Hf<sub>2</sub>Pd<sub>9</sub>Cu in #123
functional: r2SCAN
theoretical E<sub>g</sub>: 0.00 eV

Ti2TaMn3 in P4/mmm
functional: r2SCAN
theoretical E<sub>g</sub>: 0.00 eV

Na<sub>3</sub>Mn<sub>2</sub>TaSe<sub>6</sub> in #12
functional: HSE06
theoretical E<sub>g</sub>: 1.12 eV

KYHgS<sub>3</sub> in #63
functional: HSE06
theoretical E<sub>g</sub>: 2.89 eV

RbInAs<sub>2</sub>O<sub>7</sub> in #2
functional: r2SCAN
theoretical E<sub>g</sub>: 3.62 eV

beta-HfNBr
functional: HSE06
theoretical E<sub>g</sub>: 2.79 eV

VO<sub>2</sub> in #2
functional: HSE06
theoretical E<sub>g</sub>: 2.41 eV
measured: band gap 0.6 eV (infrared micro-reflectance and micro-ellipsometry)

Co<sub>2</sub>PdPt<sub>2</sub> in #12
functional: HSE06
theoretical E<sub>g</sub>: 0.00 eV

YCrF6 in C2/m
functional: HSE06
theoretical E<sub>g</sub>: 5.79 eV

AgCmSe<sub>2</sub> in #113
functional: HSE06
theoretical E<sub>g</sub>: 1.85 eV

HoZnPO in R-3m
functional: HSE06
remark: 4f levels left out
theoretical E<sub>g</sub>: 1.92 eV

GaSiSe3 in P-31m
functional: HSE06
theoretical E<sub>g</sub>: 1.58 eV

Au4In2Sn in R-3m
functional: HSE06
theoretical E<sub>g</sub>: 0.00 eV

Ho<sub>2</sub>CdGe<sub>2</sub> in #127
functional: r2SCAN
remark: 4f levels left out
theoretical E<sub>g</sub>: 0.00 eV

Ag<sub>2</sub>Au<sub>4</sub>Sn in #65
functional: HSE06
theoretical E<sub>g</sub>: 0.00 eV

PbCd<sub>2</sub>MnCl<sub>8</sub> in #10
functional: HSE06
theoretical E<sub>g</sub>: 4.05 eV

Cs<sub>3</sub>Pm<sub>2</sub>BiS<sub>6</sub> in #12
functional: r2SCAN+rVV10
remark: 4f levels left out
theoretical E<sub>g</sub>: 2.63 eV

TiZn<sub>15</sub> in #187
functional: r2SCAN
theoretical E<sub>g</sub>: 0.00 eV

C<sub>11</sub>H<sub>9</sub>CdN<sub>7</sub>O<sub>4</sub> in #2
functional: r2SCAN+rVV10
theoretical E<sub>g</sub>: 3.00 eV

K<sub>2</sub>MgRuH<sub>6</sub> in #164
functional: HSE06
theoretical E<sub>g</sub>: 3.58 eV

KCdVBr<sub>6</sub> in #15
functional: HSE06
theoretical E<sub>g</sub>: 2.73 eV

Ba<sub>2</sub>ScGaO<sub>5</sub> in #74
functional: GW (G0W0 from r2SCAN)
theoretical E<sub>g</sub>: 4.92 eV

Rb2PrUS4 in P2/m
functional: HSE06
remark: 4f levels left out
theoretical E<sub>g</sub>: 0.71 eV

MgTa4Se8 in C2/m
functional: r2SCAN
theoretical E<sub>g</sub>: 0.09 eV